Simulation summary

With HSE, we obtain for vacancy-ordered double perovskite Rb2SnCl6 (space group Fm-3m) a calculated min. direct gap of 3.909 eV. When it is measured, the optical gap is 4.42 eV (powder, diffuse reflectance).
Calculations on BeZnSe2 (space group R3m) ((0001) biaxial strain, ε = +1.5%) with HSE06@PBE yield a calculated min. direct gap of 3.353 eV.
With revPBE, we obtain for wurtzite CdSe (at a pressure of 2 GPa) a calculated min. direct gap of 0.707 eV. Measurements on CdSe (α, P63mc) at ambient pressure find a band gap of 1.74 eV (298 K).
With HSE, we obtain for rutile-type ZnF2 a calculated min. direct gap of 6.072 eV. As measured, it has a band gap of 7.0 eV.